{"formula": "Ti3GaB4", "sg": "P-6m2", "xc": "GGA-PBE", "average volume per atom [Å3/atom]": 10.7}
{"formula": "zabuyelite (Li2CO3)", "xc": "r2SCAN+rVV10", "average volume per atom [Å3/atom]": 9.5, "measured": "volume = 9.74 Å³/atom (diffraction)"}
{"formula": "GaPO4", "sg": "I-4", "xc": "GGA-PBE", "average volume per atom [Å3/atom]": 15.6, "measured": "GaPO4 (P3121): volume = 12.60 Å³/atom (173 K, diffraction)"}
{"formula": "NaErTe2", "sg": "R-3m", "xc": "optB86b-vdW", "average volume per atom [Å3/atom]": 30.6}
{"formula": "NiAs-type TiSe", "sg": "P6_3/mmc", "xc": "r²SCAN", "average volume per atom [Å3/atom]": 18.1, "measured": "volume = 17.06 Å³/atom (diffraction)"}
{"formula": "LiBiSCl2", "sg": "Cmcm", "xc": "r²SCAN", "average volume per atom [Å3/atom]": 22.3}
{"formula": "HgPt3O6", "sg": "Cmmm", "xc": "r²SCAN", "average volume per atom [Å3/atom]": 11.9}
{"formula": "CsNaAu2", "sg": "P4/mmm", "xc": "r²SCAN", "average volume per atom [Å3/atom]": 29.3}